Q: What does MACE-MPA-0+D3(BJ) (machine-learned potential) give for monoclinic GdGa3O6 (space group Cm, No. 8)?
A: The E_f is -2.41 eV/atom.

Task: estimate the GGA-PBEsol result for monoclinic K2LaYTe4 (space group C2/m, No. 12).
Answer: calculated smallest valence-to-conduction band gap at the same k-point 1.440 eV

Q: What does SevenNet-l3i5 (machine-learned potential) give for monoclinic WNbVSi6 (space group P2, No. 3)?
A: The volume is 13.8 A^3/atom.

Task: estimate the MACE-MPA-0 (machine-learned potential) result for TaNb5N6 (space group Pmm2) (+1% uniaxial strain along [100]).
Answer: strain energy 1.716 meV per atom and uniaxial stress (tension positive) 5.031 GPa

Task: estimate the WC result for B1 ZrC.
Answer: electronic DOS in a window of about ±0.2 eV centered on the Fermi energy 0.153 states/eV per atom and ⟨v_F⟩ 5.568 10⁵ m/s

Q: What does PET-MAD-S 1.6+D3(BJ) (machine-learned potential) give for rhombohedral BP (space group R-3m, No. 166)?
A: The Voigt–Reuss–Hill shear modulus is 156.1 GPa, the polycrystalline Young's modulus (Hill) is 357.8 GPa, the elastic tensor component C11 is 402.4 GPa, the elastic tensor component C12 is 68.79 GPa, the elastic tensor component C13 is 40.00 GPa and the elastic tensor component C33 is 414.3 GPa.
Experiment gives BP (F-43m) a shear modulus of 136 GPa and a Young's modulus of 362 GPa (polycrystal, nanoindentation).

Q: What does GGA-PBEsol give for zinc-blende AlAs (space group F-43m, No. 216) (uniaxial strain ε = +1.5% along [111])?
A: The direction-averaged hole mass m_h (harmonic mean) is 0.229 m_e, the strain energy is 1.948 meV per atom and the uniaxial stress (tension positive) is 1.857 GPa.

Q: What does GGA-PBEsol give for cubic Cs2NaMnF6 (space group Fm-3m, No. 225)?
A: The electronic DOS in a window of about ±0.2 eV centered on the Fermi energy is 0.499 states/eV per atom, the spin polarisation in the vicinity of the Fermi level is 100 % and the maximum local spin moment is 3.613 μ_B.

Q: What does GGA-PBEsol give for antiperovskite Ca3PbO (P = 2 GPa)?
A: The volume is 21.5 A^3/atom.
When Ca3PbO (Pm-3m) at ambient pressure is measured, the volume is 22.77 Å³/atom (diffraction).

Q: What does HSE06 give for epsilon-FeSi?
A: The calculated electronic band gap is 1.51 eV.
In experiments on it, the band gap is 0.07 eV (cubic B20, single crystal, infrared reflectivity).

Task: estimate the GGA-PBEsol result for cubic GaAs ((110) plane strained biaxially by +1%).
Answer: theoretical density 5.219 g/cm3, average nearest-neighbor distance 2.458 angstrom, smallest first-neighbour distance of gallium 2.458 angstrom, longest Ga bond length in the first coordination shell 2.469 angstrom and lattice strain perpendicular to the (110) planes -0.518 %
Experiment gives unstrained GaAs (cubic, F-43m) a density of 5.32 g/cm³ (298 K).

Q: What does r²SCAN give for monoclinic HgZnS2 (space group Cm, No. 8)?
A: The volume is 22.6 A^3/atom.

Q: What does HSE06@PBE give for M'-YTaO4 (space group P2/c, No. 13) ((001) plane strained biaxially by -2.25%)?
A: The calculated electronic band gap is 5.97 eV.
Experiment gives unstrained YTaO4 (P2/c) a band gap of 5.1 eV (powder, absorption edge and luminescence excitation).

Q: What does LDA give for orthorhombic Mg2Zn2SeTe3 (space group Fmm2, No. 42) (uniaxial strain ε = -0.5% along [100])?
A: The strain energy is 0.118 meV per atom and the uniaxial stress (tension positive) is -0.271 GPa.

Q: What does SevenNet-0 (machine-learned potential) give for orthorhombic Sn2LaTaO6 (space group Pmm2, No. 25)?
A: The lowest Γ-point phonon frequency excluding acoustic modes (imaginary reported as negative) is -181.1 1/cm.

Task: estimate the GGA-PBE result for Cu3Mg2CdSb4 (space group P-42m).
Answer: electronic DOS in a window of about ±0.2 eV centered on the Fermi energy 0.388 states/eV per atom

Task: estimate the r2SCAN+D3(BJ) result for rhombohedral AsI3 (space group R-3, No. 148) (remark: doubtful).
Answer: direction-averaged hole mass m_h (harmonic mean) 1.335 m_e

Q: What does PET-MAD-S 1.6+D3(BJ) (machine-learned potential) give for Ge3N4 (space group I-43d)?
A: The volume is 11.1 A^3/atom.

Task: estimate the SevenNet-0 (machine-learned potential) result for RhF3 (space group R-3c).
Answer: volume 13.0 A^3/atom
In experiments on it, the volume is 11.64 Å³/atom (diffraction).

Q: What does PBE+U give for zircon-type PrVO4?
A: The E_f is -3.17 eV/atom.

Task: estimate the GGA-PBE result for hexagonal HfZr (space group P-6m2, No. 187) (P = 1.5 GPa).
Answer: relative change in volume ΔV/V_0 -1.442 %

Task: estimate the PW91 result for rhombohedral VTaC2 (space group R-3m, No. 166) ((10-10) plane strained biaxially by +3%).
Answer: electronic DOS in a window of about ±0.2 eV centered on the Fermi energy 0.454 states/eV per atom and ⟨v_F⟩ 4.423 10⁵ m/s

Q: What does PBE0@PBE give for smithsonite (ZnCO3)?
A: The calculated smallest valence-to-conduction band gap at the same k-point is 7.372 eV.

Task: estimate the GGA-PBEsol result for orthorhombic PNbO4 (space group Cmmm, No. 65).
Answer: E_f -2.12 eV/atom